MgAu2F8 (P21/c): theory against experiment

### Volume
| source | value | notes |
|---|---|---|
| r2SCAN+rVV10 | 13.31 Å³/atom | calculated |
| r2SCAN meta-GGA | 13.95 Å³/atom | calculated |
| lab | 14.02 Å³/atom | diffraction |